Crystal & Symmetry & System & experiment & Functional & Cell volume per atom [Å3/atom] \\
\hline
ZnAl2SeTe3 & P1 & - & - & DFT (LDA) & 28 \\
Ge$_5$Si$_7$ & P3m1, no. 156 & - & - & PET-OMAD-S (machine-learned potential) & 21 \\
Ba4Li3AgP4 & Imm2 & - & - & DFT-r2SCAN & 26 \\
B2 nickel monoaluminide & - & -2% uniaxial strain along [110] & unstrained NiAl (Pm-3m): volume = 11.96 Å³/atom (diffraction) & PET-MAD-S 1.6 (machine-learned potential) & 12 \\
B$_6$Cr$_3$Mo$_2$W & C2, no. 5 & - & - & DFT-PBEsol & 9 \\
ordered Ge$_{0.6}$Si$_{0.4}$ & R$\bar{3}$m, no. 166 & +3% biaxial strain in the (0001) plane & - & DFT-PBEsol & 23 \\
Ba$_2$IN$_2$ & C2/c, no. 15 & - & - & BEEF-vdW & 28 \\
Ag$_3$Cl$_4$Cu & I$\bar{4}$2m, no. 121 & +2.4% biaxial strain in the (100) plane & - & MACE-MPA-0 (machine-learned potential) & 26 \\
TaSn & I4/mmm & - & - & vdW-DF3-opt1 & 22 \\
B$_2$BaCdO$_5$ & C2, no. 5 & - & - & DFT-r2SCAN & 14 \\
Ba2IrNiO6 & Fm-3m & - & - & r2SCAN+rVV10 & 13 \\
Pd$_2$PtSn & P4/mmm, no. 123 & -4.5% biaxial strain in the (001) plane & - & DFT-r2SCAN & 15 \\